DFT results

Crystal, Symmetry, measured, Method, Remark, Result
GeNaO₅Sb, "C2/c, #15", -, "a calculation of effective masses (r2SCAN on HSE06's structure, without spin-orbit coupling)", -, mean hole mass 3.48 mₑ; density-of-states mass of the electrons 0.37 mₑ; electron mass in the lightest direction 0.36 mₑ; electron mass in the heaviest direction 0.41 mₑ; electrons' distance to the next band at their edge 2.98 eV; density-of-states mass of the holes 4.33 mₑ
CuH₃Na, "Pm-3m, #221", -, r²SCAN, -, density 3.58 g/cm³; cohesive energy 2.48 eV/atom; states at Fermi level 0.111 per eV per atom
La2YGa2, P4/mbm, -, GGA-PBEsol, -, density 6.15 g/cm³; states at Fermi level 1.11 per eV per atom
BiI₄O₁₂Tl, "Cc, #9", -, HSE, -, calculated band gap 3.7 eV
Zn2Si2O3(BO3)2, P-4, -, r²SCAN, -, electronic permittivity 2.41
Na₃PS₄, "I-43m, #217", "Na3PS4 (P-421c): highest zone-centre phonon = 570 cm⁻¹ (powder, 100 K, Raman)", r²SCAN, without LO-TO splitting, top optical phonon 523 cm⁻¹
H₃NaPd, "Pm-3m, #221", -, r²SCAN, -, volume 9 Å³ per atom
FeSi-type SiTc, -, -, r²SCAN, -, calculated band gap 0.0 eV
Ba2GaSbO6, Fm-3m, -, r²SCAN, -, calculated least direct gap 1.15 eV
CrLiS₂, "P-3m1, #164", -, r2SCAN+rVV10, -, mean electron mass 1.37 electron masses
Ra₂Te₄Zr, "I4/mmm, #139", -, r2SCAN+rVV10, -, calculated band gap 0.1 eV
NbO₄Rh, "I4₁md, #109", -, r2SCAN+rVV10, -, volume 11 Å³ per atom